Simulation summary

| Compound | Space group | System | Theory | Remark | Result | experimental value |
|---|---|---|---|---|---|---|
| Ta2Mn3O8 | I41/a | - | vdW-DF3-opt2 | - | mean atomic volume 11.9 A^3/atom | volume 11.81 Å³/atom (100 K, diffraction) |
| Bi5Ti3Cs | P6/mmm | - | r2SCAN+D4 | - | enthalpy of formation -0.38 eV atom⁻¹ | - |
| Heusler AlHfNi2 | - | - | BEEF-vdW | - | mean atomic volume 14.2 A^3/atom | - |
| terbium iron garnet (TbIG) | - | - | PBE+D3 | 4f moments left out | magnetic moment 0.25 Bohr magnetons per atom | saturation moment per atom 0.91 μB (garnet, saturation moment at 0 K) |
| CeAl2 | Fd-3m | - | LAK | - | enthalpy of formation -0.53 eV atom⁻¹ | formation enthalpy -150 kJ/mol (give or take 0.021, at 300 K, by direct isoperibol calorimetry) |
| hcp thulium | - | - | r2SCAN0 | perhaps far from converged in the k-mesh | Debye temperature (ΘD) 221 K | Debye temperature 200 K |
| hcp yttrium | P63/mmc | - | LAK | - | second-order elastic constant C33 96.5 GPa; second-order elastic constant C44 27.6 GPa; second-order elastic constant C66 26.3 GPa | C33 76.9 GPa (hexagonal, single crystal, 298 K, adiabatic), C44 24.31 GPa, C66 24.7 GPa (hcp, 300 K) |
| SrAl2O4 | P21 | - | B3LYP | - | calculated Eg 6.16 eV | optical gap 6.5 eV (onset of fundamental absorption in VUV spectra) |
| WCl4 | C2/m | - | r2SCAN+D4 | - | enthalpy of formation -1.10 eV atom⁻¹ | formation enthalpy -443.08 kJ/mol (298 K) |
| alpha-tetraphosphorus trisulfide | - | - | HSE06 | it relaxed far from the starting structure | calculated minimum direct band gap 3.79 eV | - |
| c-Zr3N4 | I-43d | - | SCAN | - | calculated Eg 0.99 eV | band gap 1.6 eV (cubic Th3P4 type, direct; spectroscopy combined with theory, soft X-ray spectroscopy) |
| PdK2Se10 | Pbam | - | HSEsol | - | lattice constant a 8.319 Å; lattice parameter b 16.414 Å; lattice parameter c 10.978 Å | - |
| NaMnF3 | Pnma | - | vdW-DF2 | - | mean atomic volume 13.3 A^3/atom | volume 12.76 Å³/atom (diffraction) |
| B6P (boron subphosphide) | R-3m | - | HSE06 | - | Debye temperature (ΘD) 1404 K | Debye temperature 1160 K (boron carbide type, from elastic constants, sound velocities) |
| TlAgTe2 | I-4m2 | - | rVV10 | - | enthalpy of formation -0.02 eV atom⁻¹ | formation enthalpy -62.1 kJ/mol (298 K, EMF) |
| defect chalcopyrite cadmium indium telluride | - | structure relaxed with r2SCAN+rVV10 | QSGW with the vertex | - | calculated Eg 1.94 eV | band gap 1.27 eV (optical absorption) |
| FeB-type YPt | Pnma | - | SCAN | - | lattice constant a 7.116 Å; lattice parameter b 4.428 Å; lattice parameter c 5.532 Å | - |
| Cu3KS2 | C2/m | single point on the r2SCAN geometry | r2SCAN0 | - | calculated minimum direct band gap 2.54 eV | band gap 1.46 eV (powder, UV-vis absorption) |
| Li2GeO3 (lithium metagermanate) | Cmc21 | - | LAK | - | lattice constant a 9.603 Å; lattice parameter b 5.478 Å; lattice parameter c 4.903 Å | a = 9.634, b = 5.481, c = 4.843 Å (diffraction, on the paper's own axes) |
| cubic silicon diphosphate | Pa-3 | - | GGA-PBE | - | NAC-corrected ω_max at Γ 1305 cm⁻¹ | - |
| GaCl3 (gallium chloride) | C2/m | - | AM05 | it relaxed far from the starting structure | lattice constant a 15.958 Å; lattice parameter b 10.029 Å; lattice parameter c 9.418 Å; lattice parameter β 133.01 degrees | - |
| In2BP3O12 | P63/m | single point on the r2SCAN geometry | r2SCAN0 | - | calculated minimum direct band gap 7.24 eV | - |
| RbBiGeS4 | P21/c | on the r2SCAN+rVV10 structure | B3LYP | - | calculated Eg 2.99 eV | RbBiGeS4 (monoclinic): band gap 2.23 eV |
| fluorite-type praseodymium dihydride | - | - | r2SCAN+rVV10 | - | lattice constant a 5.541 Å | a = 5.518 Å (β (fluorite), 300 K) |